## ZrTiSi (space group I4/mmm)
r2SCAN results
largest atomic moment: 0.69 μB
magnetisation: 0.00 T
size of the spin polarisation at Fermi level: 0.0 %
lead of parallel spins over the best other order: -10 meV per magnetic atom

## EuSO4·H2O (space group P1)
r2SCAN results
remark: the magnetic order is undecided
largest atomic moment: 6.79 μB
magnetisation: 0.76 T
lead of parallel spins over the best other order: 0.0 meV per magnetic atom

## MnB (space group Cmcm)
r2SCAN results
largest atomic moment: 2.16 μB
magnetisation: 1.46 T
size of the spin polarisation at Fermi level: 8 %
lead of parallel spins over the best other order: 5 meV per magnetic atom
experiment: saturation moment per atom 0.77 μB (10 K, vibrating-sample magnetometry)

## Zn$_2$Co$_4$Gd$_3$Si$_6$ (space group I4/mmm, no. 139)
r2SCAN results
largest atomic moment: 7.12 μB
magnetisation: 0.44 T
size of the spin polarisation at Fermi level: 42 %
lead of parallel spins over the best other order: -7 meV per magnetic atom

## ScCo4Pd (space group F-43m)
r2SCAN results
largest atomic moment: 1.91 μB
magnetisation: 1.00 T
size of the spin polarisation at Fermi level: 75 %
lead of parallel spins over the best other order: 133 meV per magnetic atom

## NiKSe$_2$ (space group R$\bar{3}$m, no. 166)
r2SCAN+rVV10 results
remark: the magnetic order is undecided
largest atomic moment: 0.89 μB
magnetisation: 0.00 T
size of the spin polarisation at Fermi level: 0.0 %
lead of parallel spins over the best other order: -1 meV per magnetic atom

## intermetallic YMn6Sn6 (space group P6/mmm, No. 191)
r2SCAN+rVV10 results
remark: the magnetic order is undecided
largest atomic moment: 3.66 μB
magnetisation: 0.95 T
size of the spin polarisation at Fermi level: 52 %
lead of parallel spins over the best other order: 2 meV per magnetic atom
experiment: ordered moment 1.95 μB (single crystal, for Mn, 1.5 K, single-crystal neutron diffraction)

## NaMnFeOsO6 (space group R3)
r2SCAN results
largest atomic moment: 3.72 μB
magnetisation: 0.67 T
size of the spin polarisation at Fermi level: 100 %
lead of parallel spins over the best other order: 13 meV per magnetic atom